Simulation summary

Crystal & Symmetry & Theory & Average volume per atom [Å3/atom] & measured \\
\hline
Al₃IrZr₂ & P6₃/mmc & DFT-r2SCAN & 17.0 & - \\
ZnSr₂Sb₂ & Cmc2₁ & r2SCAN+rVV10 & 31.8 & - \\
WNbCe₂N₆ & P2₁/c & DFT-r2SCAN & 12.4 & - \\
C₇H₅N₃O₂ & P1̄ & r2SCAN+rVV10 & 10.0 & volume 10.74 Å³/atom (80 K, diffraction) \\
Au₅Pd₆Fe & Cmmm & DFT-r2SCAN & 15.8 & - \\
In₃Tl₂CsI₆ & C2/m & r2SCAN+rVV10 & 40.5 & - \\
W₂CuSmO₈ & P1̄ & DFT-r2SCAN & 13.0 & volume 12.82 Å³/atom (diffraction) \\
TaW & Imma & DFT-r2SCAN & 16.8 & - \\
RuY₂B₆ & Pbam & DFT-r2SCAN & 10.7 & - \\
ordered SrBr₀.₅Cl₁.₅ & Amm2 & r2SCAN+rVV10 & 34.3 & - \\
Ga₂FeMn & Pmmm & DFT-r2SCAN & 13.5 & - \\
Mo₂PrCsO₈ & Pccm & DFT-r2SCAN & 17.2 & volume 16.91 Å³/atom (diffraction) \\
lanthanum scandate (LaScO₃) & P6₃/mmc & DFT-r2SCAN & 15.1 & LaScO3 (Pnma): volume 13.31 Å³/atom (diffraction) \\
lanthanum fluoride sulfide (LaSF) & P6₃/mmc & DFT-r2SCAN & 19.6 & LaSF (P4/nmm): volume 19.09 Å³/atom (diffraction) \\
C₈H₆N₆O₅ & P1̄ & r2SCAN+rVV10 & 10.0 & - \\
Zn₂CaSb₂ & P3̄m1 & r2SCAN+rVV10 & 25.1 & volume 25.50 Å³/atom (diffraction) \\
Ir₂BaSi₂ & Fddd & DFT-r2SCAN & 20.5 & - \\
Rh₃MnNa₃S₈ & R3̄m & DFT-r2SCAN & 18.7 & - \\
bromine (Br) & Cmce & r2SCAN+rVV10 & 30.5 & volume 32.25 Å³/atom (80 K, diffraction) \\
ordered SrGa₃.₅Al₀.₅ & P4̄m2 & DFT-r2SCAN & 21.0 & - \\
Ir₁₂MnCr₃ & P4/mmm & DFT-r2SCAN & 13.8 & - \\
NbGa2 & Pnma & DFT-r2SCAN & 16.1 & - \\
NpPdNaSe₃ & P2₁/m & r2SCAN+rVV10 & 24.9 & - \\
TaCrCa₂O₆ & I4/m & r2SCAN+U & 11.6 & - \\
BaPb3Br4F4 & P4mm & DFT-r2SCAN & 23.1 & - \\
CuGe13Si17P & Pm & DFT-r2SCAN & 20.9 & - \\
ordered Na₀.₅Li₀.₅SnSe₂ & Fmm2 & r2SCAN+rVV10 & 24.5 & - \\
AlZn₆Sr₁₂ & Im3̄ & DFT-r2SCAN & 36.9 & - \\
HgCd2O3 & R-3m & DFT-r2SCAN & 15.1 & - \\
Nb₂CoSr₃O₉ & C2/m & r2SCAN+U & 12.9 & - \\
Pt₁₂FeV₃ & P4/mmm & DFT-r2SCAN & 14.8 & - \\
FeCu₂Br₄ & I4̄2m & r2SCAN+U+rVV10 & 24.9 & - \\